| Crystal | Symmetry | System | measured | Functional | Remark | Result |
|---|---|---|---|---|---|---|
| Zr5VC4 | P-3m1 | - | - | LAK | - | density of states within about 0.2 eV of the Fermi energy 0.277 states/eV per atom |
| LaPt5 | P6/mmm | - | - | PBEsol | doubtful | density of states within about 0.2 eV of the Fermi energy 0.635 states/eV per atom |
| trititanium aluminide | P63/mmc | +3.6% shear deformation between [0001] and [1-100] | - | LDA | - | lowest zone-center optical phonon frequency (negative if imaginary) 134.5 cm^-1 |
| Pd6GeBi | R-3m | +1.5% biaxial strain in the (0001) plane | - | r2SCAN | - | density of states within about 0.2 eV of the Fermi energy 0.533 states/eV per atom; energy difference ΔE with respect to the unstrained lattice 4.853 meV per atom; avg. in-plane stress (+ = tension) 3.247 GPa |
| Co2PtNiSi4 | Pm | -2.4% uniaxial strain along [010] | - | SevenNet-l3i5 (machine-learned potential) | - | energy difference ΔE with respect to the unstrained lattice 1.203 meV per atom; uniaxial tensile stress (negative in compression) -1.264 GPa |
| ordered In0.625Sc0.375N | P-4 | - | - | LDA | doubtful: it includes the strain energy of another functional's geometry | relative energy E_rel (reference: Cmm2 ordering) 1.288 meV per atom |
| FePTe3 | - | sheet, +2% uniaxial strain in its plane, at right angles to a shortest lattice vector | - | LDA | - | average distance from each atom to its closest neighbor 2.438 Å; vertical height h between the lowest and highest atoms 2.934 Å; shortest P–X distance (X in the first shell) 2.148 Å; d_max from P to its first coordination shell 2.148 Å; in-plane strain perpendicular to the loading direction -0.681 % |
| BiPd | P63/mmc | +1.6% uniaxial strain along [1-100] | unstrained BiPd (P63/mmc): volume = 22.04 Å³/atom (diffraction) | CHGNet 0.3.0 (machine-learned potential) | - | atomic volume 23.2 Å^3/atom |